DFT results

Crystal; Symmetry; Case; experiment; Theory; Result
Ge4SSe3; Pm; -; -; DFT (PBEsol); calculated smallest direct gap 0.941 eV
TaTi4C5; R-3m; +0.75% biaxial strain in the (0001) plane; -; GFN1-xTB (tight binding); "energy relative to the unstrained cell 1.782 meV/atom; mean in-plane stress, positive in tension 3.861 GPa"
mullite-type Bi2Al4O9; -; (001) biaxial strain, ε = -2.25%; "Bi2Al4O9 (Pbam): a = 7.72, b = 8.108, c = 5.703 Å (rotating-crystal X-ray diffraction, on the paper's own axes); unstrained Bi2Al4O9 (Pbam): density = 6.12 g/cm³"; DFT (PBEsol); "lattice constant a 7.519 Å; lattice constant b 7.968 Å; lattice constant c 5.786 Å; density 6.418 g/cm³; mean distance to the nearest neighbour 1.851 Å; shortest distance from O to its first shell of neighbours 1.736 Å"
magnesium zinc sulfide Mg7ZnS8; Cmmm; -; -; HSE03; calculated smallest direct gap 2.998 eV
zinc hafnium oxide ZnHfO3; R3c; -; -; PET-MAD-S 1.6 (machine-learned potential); volume 11.6 Å³/atom
cubic perovskite CsMgF3; -; -; -; DFT (LDA); volume 13.8 Å³/atom
GeBi4Te7; P-3m1; -; -; DFT (r2SCAN); hole mass (harmonic mean over directions) 0.084 m_e
Mn-Fe-Pd-Ni compound MnFe4Pd2Ni3; P4mm; under uniaxial strain of +0.75% in the [100] direction; -; DFT (PBE); volume 12.6 Å³/atom